First-principles data

| Compound | Space group | System | Theory | Remark | Ionization potential [eV] | experiment |
|---|---|---|---|---|---|---|
| (100)-oriented AgYS2 surface | P2/m, no. 10 | 13.0 Å film | HISS | - | 5.83 | - |
| (001)-oriented AuKI4 surface | P21/c, no. 14 | 13.5 Å film | r2SCAN | - | 5.74 | - |
| Sr2GaSbP | P21/m | (010) surface, 8.8 Å film | HSE06 | - | 4.19 | - |
| LiBr | - | (11-20) film, about 8 Å thick, with F for the outermost Br | MS2 | - | 6.60 | - |
| (11-20)-oriented LiN3 surface | R-3m, no. 166 | 4.9 Å film | sX-LDA | - | 6.59 | - |
| HgZnSeTe | P3m1 | (11-20) surface, 10.7 Å film | HISS | - | 5.80 | - |
| Fr4OCl2 | - | slab cut parallel to the (100) plane, about 14 Å thick (on the ordered crystal's own axes), with Cs for the outermost Fr | optPBE-vdW | - | 2.39 | - |
| ordered Cd0.8Zn0.2S | - | slab cut parallel to the (010) plane, about 10 Å thick ({110} on the underlying cubic axes), with Se for the outermost S | TASK | - | 5.89 | - |
| InSbSTe2 | Pm, no. 6 | isolated sheet, 1 layer | HSEsol | doubtful | 5.76 | - |
| (11-20)-oriented Ga4InNAs4 surface | R3m, no. 160 | 5.9 Å film | PBEsol | - | 5.11 | - |
| (100)-oriented Ag4NaCl5 surface | I4/mmm, no. 139 | 7.7 Å film | PBEsol | - | 5.47 | - |
| (010)-oriented SnAuSbTe3 surface | P21/m, no. 11 | 8.6 Å film | r2SCAN | - | 4.81 | - |
| (110)-oriented RbClF surface | I4/mmm, no. 139 | 8.4 Å film | HSE06 | - | 7.26 | - |
| (010)-oriented TlHClBr surface | Cm, no. 8 | 15.0 Å film | r2SCAN | - | 6.32 | - |
| (10-10)-oriented Zn3SeTe2 surface | P63mc, no. 186 | 10.9 Å film | PBEsol | - | 5.15 | - |
| AlPSe3 | R3 | sheet, 4 layers | LDA | doubtful | 4.34 | - |
| IrCaO3 | - | slab cut parallel to the (001) plane, about 10 Å thick, with Se for the outermost O | HSE06 | doubtful | 4.63 | - |
| (010)-oriented NaPSe3 surface | C2/m, no. 12 | 7.7 Å film | HSEsol | - | 5.11 | - |
| Mg2SeI2 | - | sheet | HSE12s | - | 6.89 | - |
| (010)-oriented Ag2SrTe2 surface | C2/c, no. 15 | 8.8 Å film | r2SCAN | - | 3.94 | - |
| (110)-oriented HfCu2Se2Te surface | C2/m, no. 12 | 11.5 Å film | r²SCAN+rVV10 | - | 5.49 | - |
| (100)-oriented NbTiO4 surface | Pmma, no. 51 | 5.8 Å film | HSE06 | - | 4.37 | - |
| Li3AlGa2O6 | Cm | (010) surface, 4.6 Å film | r2SCAN | - | 6.44 | - |
| (001)-oriented orthorhombic CoYbO3 surface | - | 10.0 Å film | TASK | 4f levels left out | 4.93 | - |
| (110)-oriented CsPSSe2 surface | Immm, no. 71 | 11.4 Å film | PBEsol | - | 4.88 | - |
| Sr2MnO3F | P4/nmm | (100) surface, 7.6 Å film | HSE06 | not the ground state | 4.80 | - |
| (001)-oriented SnRbCl2I surface | P21/m, no. 11 | 8.2 Å film | PBEsol+D3(BJ) | doubtful: the cell's symmetry or starting geometry may have kept it from a lower structure | 5.29 | - |
| (110)-oriented SnSe surface | I4/mmm, no. 139 | 12.1 Å film | HSE06 | - | 4.39 | SnSe (orthorhombic (GeS-type, Pnma)): ionisation energy = 4.92 eV ((100) face, XPS secondary cut-off) |
| (010)-oriented In4NP2As surface | Cm, no. 8 | 6.0 Å film | r2SCAN | - | 5.24 | - |
| (010)-oriented ordered Sr0.5Ca0.5O2 surface | C2/m, no. 12 | 9.5 Å film | PBEsol | - | 3.69 | - |
| KNa2CrO4 | I-42m | (100) surface, 8.6 Å film | HSE06 | - | 5.42 | - |
| (110)-oriented AuNaC2 surface | P4/mmm, no. 123 | 10.5 Å film | TASK | - | 5.47 | - |